Simulation summary

formula & symmetry & case & functional & remark & result & experimental value \\
\hline
PdNi2Al & P4/mmm & - & PBEsol+DMFT & - & max. long-lived d moment (PM state) 0.221 μB; instantaneous d-shell moment (maximum over sites) 1.006 μB; m*/m_band 1.830 & - \\
Cs2Rb2KCuAs2 & #166 & at the lattice parameters of Cs2Rb2KCuSb2 & HSE06 & - & mean nearest-neighbour (NN) spacing 3.276 Å; mean distance between the As site and its first-shell neighbors 2.402 Å & - \\
In2Ga3P5 & Cm & +1.2% uniaxial strain along [010] & PBEsol & - & theoretical E_gap 1.13 eV & Ga0.6In0.4P (alloy, F-43m): optical gap 1.85 eV (continuous film 3-3.5 nm thick on GaP(111), made by In ion implantation and annealing, optical absorption edge extrapolation) \\
C6F15P & #148 & at p = 4.5 GPa & rVV10 & - & volume per atom 10.5 Å³ per atom & C6F15P (R-3) at ambient pressure: volume 12.85 Å³/atom (100 K, diffraction) \\
UCoAl & #189 & +1.5% (0001) biaxial strain & r²SCAN & doubtful: a reported test of magnetic order or of stability may not show what is said of it & maximum site-projected spin moment 1.838 μB & - \\
HgZn2S2Se & #156 & - & PBEsol & - & volume per atom 22.2 Å³ per atom & - \\
K2CaTiSe4 & #2 & P-1-ordered & PBEsol & - & harmonic average of the effective mass of holes over crystal directions 0.457 m_0; relative energy vs. P2/m ordering -23.95 meV atom⁻¹ & - \\
TaPd7 & #12 & - & PBEsol & - & volume per atom 14.7 Å³ per atom & - \\